First-principles data

At the r2SCAN level, K$_{2}$PtSe$_{2}$ in Immm, no. 71 shows a volume of 27.1 Å³/atom.
At the N12 level, Ga$_{3}$IrLa in I4mm, no. 107 shows a volume of 19.2 Å³/atom.
At the r2SCAN level, scandium monogermanide (ScGe) in Cmcm, no. 63 shows a volume of 19.1 Å³/atom.
According to PET-OMAD-S (machine-learned potential), N$_{3}$NbTiV in Cm, no. 8 has a volume of 9.5 Å³/atom.
At the PBEsol level, Nb$_{2}$O$_{8}$ScY in I$\bar{4}$, no. 82 shows a volume of 11.4 Å³/atom.
According to PBEsol, AgO$_{2}$Pd in Pmmm, no. 47 has a volume of 13.4 Å³/atom.
According to LAK, SrPdSb in P-6m2 (+2% uniaxial strain along [1-100]) has a volume of 28.5 Å³/atom.
At the vdW-DF3-opt2 level, Ag2AuTlTiS4 in P-42m shows a volume of 25.2 Å³/atom.
At the vdW-DF2 level, CaO$_{2}$Sr in R$\bar{3}$m, no. 166 shows a volume of 16.4 Å³/atom.
At the r2SCAN+rVV10 level, CaPZn in C2/m, no. 12 (+1% [010] uniaxial strain) shows a volume of 20.9 Å³/atom.
At the AM05 level, Ag$_{4}$NiSn in C2/m, no. 12 shows a volume of 16.6 Å³/atom.
As measured, KSbZn (P63/mmc) has a volume of 31.24 Å³/atom (diffraction). At the LDA level, KSbZn in P6$_{3}$/mmc, no. 194 shows a volume of 28.7 Å³/atom.
At the r2SCAN level, CdSb$_{4}$Sn$_{2}$Zn in I$\bar{4}$, no. 82 (4.5 GPa) shows a volume of 30.6 Å³/atom.
According to HSE06, InNb$_{8}$ in Fmmm, no. 69 has a volume of 18.2 Å³/atom.
At the r2SCAN level, AlInLa$_{2}$ in P4/mmm, no. 123 shows a volume of 29.3 Å³/atom.
At the rSCAN level, Al$_{3}$CoRu$_{2}$ in P$\bar{3}$m1, no. 164 shows a volume of 12.6 Å³/atom.